First-principles data

r2SCAN+U run on BaSr2Y2Cu2PtO10 (C2/m, no. 12) finished: strength of the strongest infrared line = 1646 km/mol per formula unit, strength per volume of all the infrared lines = 44.36 km/mol per Å³, share of the strongest infrared line in the strength of all = 15 %, highest vibration at Γ, without the longitudinal shift = 647 cm⁻¹
r2SCAN+U run on KGdCuO3 (Immm, no. 71) finished: strength of the strongest infrared line = 1101 km/mol per formula unit, strength per volume of all the infrared lines = 38.35 km/mol per Å³, share of the strongest infrared line in the strength of all = 33 %, highest vibration at Γ, without the longitudinal shift = 590 cm⁻¹
r2SCAN+U run on NiWO4 (P2/c, no. 13) finished: strength of the strongest infrared line = 1368 km/mol per formula unit, strength per volume of all the infrared lines = 95.08 km/mol per Å³, share of the strongest infrared line in the strength of all = 22 %, highest vibration at Γ, without the longitudinal shift = 893 cm⁻¹ [experiment: highest zone-centre phonon = 892 cm⁻¹ (monoclinic wolframite, single crystal, 300 K, polarized Raman scattering)]
r²SCAN run on Ca6MnO8 (Fm-3m) finished: strength of the strongest infrared line = 2824 km/mol per formula unit, strength per volume of all the infrared lines = 50.68 km/mol per Å³, share of the strongest infrared line in the strength of all = 27 %, highest vibration at Γ, without the longitudinal shift = 538 cm⁻¹